Simulation summary

RuNiAl3 (I4mm), (100) surface, 6.1 Å film
functional: r²SCAN
calculated E_gap: 0.0 eV

Na2S (sodium sulfide), thin film exposing the (111) face, around 11 angstroms thick, outermost sodium swapped out for silver
functional: PBE+D3(BJ)
EA: 4.6 eV

rocksalt lead telluride(001) slab (#225), t_film = 13.1 Å
functional: GGA-PBE
EA: 3.5 eV
measured: PbTe (Fm-3m): electron affinity = 4.6 eV

Sc2GaAlO6 (R3), Sn substituting for Ga, 1 in 4
functional: optB86b-vdW
remark: doubtful: it includes the strain energy of another functional's geometry
ΔE_sub: 2.5 eV

Al8As7Bi (#25), gallium on the aluminum site (site 4 of 6), 1 out of 16
functional: GGA-PBEsol
a-axis length: 4.076 Å
unit-cell edge length b: 8.158 Å
length of lattice vector c: 11.50 Å
average distance from the dopant site to its 4 nearest neighbors: 2.490 Å
lattice volume change on a per-atom basis: -0.040 %

MgZn3S4 (#6), arsenic on the sulfur site (site 1 of 4), 1 out of 16
functional: GGA-PBEsol
a-axis length: 6.247 Å
unit-cell edge length b: 3.865 Å
length of lattice vector c: 6.721 Å
average distance from the dopant site to its 4 nearest neighbors: 2.470 Å
lattice volume change on a per-atom basis: 1.208 %

NiFe (C2/m), (001) surface, 12.8 Å film
functional: vdW-DF-C09
density of states within about 0.2 eV of the Fermi energy: 0.900 states/eV per atom
spin polarization around the Fermi energy: -58.37 %
largest atomic spin magnetic moment: 2.957 Bohr magnetons

HfPtS2Te2 (#6)
functional: rev-vdW-DF2
average spacing between adjacent layers: 6.189 Å

BiSbSeTe2 (#160), 2D sheet, 3-layer-thick film
functional: PBE+D3(BJ)
remark: doubtful: the gap is so narrow that the bands may be inverted
conduction-band effective mass: 0.08 m_0

L12-ordered Au3Cu
functional: r²SCAN
a-axis length: 4.013 Å
ρ: 16.81 g/cm3
average nearest-neighbour interatomic distance: 2.838 Å
shortest nearest-neighbor distance: 2.838 Å
measured: a = 3.965 Å (diffraction)

Li9Bi2Sb (#71)
functional: WC
remark: doubtful
conduction-band effective mass: 0.36 m_0

NbW2S4Se2 (#8), 2D sheet, number of layers: 1
functional: rev-vdW-DF2
remark: doubtful: it includes the strain energy of another functional's geometry
enthalpy of formation: -0.8 eV per atom

ZrTaAlC (#164), lead on the aluminum site, 25% Pb doping
functional: GGA-PBEsol
density of states within about 0.4 eV of the Fermi energy: 0.396 states/eV per atom

YScInN3 (#12)
functional: r²SCAN
a-axis length: 10.43 Å
unit-cell edge length b: 4.723 Å
length of lattice vector c: 6.680 Å
conventional-cell β: 108.6 °

Zr (zirconium), thin film exposing the (10-11) face, around 10 angstroms thick, outermost zirconium swapped out for yttrium
functional: r²SCAN
density of states within about 0.2 eV of the Fermi energy: 1.127 states/eV per atom

Sn2PtS6 (#164), nitrogen on the sulfur site (site 1 of 3), 1 out of 24
functional: DFT-LDA
largest atomic spin magnetic moment: 0.277 Bohr magnetons

orthorhombic tungsten monoboride
functional: WC
density of states within about 0.2 eV of the Fermi energy: 0.409 states/eV per atom
avg. Fermi velocity vF: 6.566 10⁵ m/s

ScTlS2 (#194)
functional: r²SCAN
a-axis length: 3.785 Å
length of lattice vector c: 14.96 Å
measured: a = 3.761, c = 14.942 Å (powder)

BN (Fmm2), sheet, 3 layers
functional: HSE06@PBE
EA: 1.4 eV
measured: BN (cubic, F-43m): electron affinity = -0.3 eV

CdHgTe2(11-20) slab (#160), t_film = 4.7 Å
functional: HSE
ionisation energy: 5.7 eV

TiMoSSe3 (#156), neutral selenium antisite on the molybdenum site, simulation box of 24 atoms
functional: DFT-LDA
density of states within about 0.4 eV of the Fermi energy: 0.455 states/eV per atom

MgCuO2 (#11), indium on the copper site (site 2 of 2), 1 out of 8
functional: r²SCAN
remark: doubtful
ΔE_sub: -1.9 eV

CrF2 (P21/c), (001) surface, 4.7 Å film
functional: GGA-PBEsol
net magnetic moment μ: 1.3 Bohr magnetons per atom

tetragonal tungsten disilicide
functional: GGA-PBEsol
density of states within about 0.4 eV of the Fermi energy: 0.139 states/eV per atom

ZrPtSi2 (#31), iridium on the platinum site, 1 out of 8
functional: GGA-PBE
remark: doubtful: it includes the strain energy of another functional's geometry
ΔE_sub: -0.1 eV

GeTiO4 (#65), niobium on the titanium site, 1 out of 4
functional: GGA-PBE
a-axis length: 6.529 Å
unit-cell edge length b: 6.532 Å
length of lattice vector c: 2.939 Å
average distance from the dopant site to its 6 nearest neighbors: 1.998 Å
lattice volume change on a per-atom basis: 1.883 %

MgZnGaAl3O8 (#160)
functional: GGA-PBEsol
Zn2GaAl3O8–Mg2GaAl3O8 mixing energy (R-3m endmembers as reference): -1.680 meV atom⁻¹

LiI (P63mc), (10-10) surface, 7.9 Å film
functional: TPSS
calculated direct band gap: 4.792 eV
measured: LiI (P63mc): optical gap = 6.12 eV (film, exciton spectrum)

InGa2Al2As5 (#8)
functional: WC
remark: doubtful: it includes the strain energy of another functional's geometry
enthalpy of formation: -0.4 eV per atom

Li4AlGa3O8 (#5)
functional: MACE-MPA-0 (machine-learned potential)
B0: 87 GPa

PtSeTe(11-20) slab (#156), t_film = 5.9 Å
functional: GGA-PBEsol
density of states within about 0.2 eV of the Fermi energy: 0.335 states/eV per atom

TiZrC2 (P4/mmm), (110) surface, 15.9 Å film
functional: GGA-PBE
calculated E_gap: 0.0 eV